Simulation summary

compound	symmetry	method	E_form [eV/atom]	measured
zinc-blende BP	F-43m	LDA	-0.45	formation enthalpy -115 kJ/mol (give or take 0.024, from β-rhombohedral boron and white phosphorus, at 298 K, by fluorine combustion calorimetry)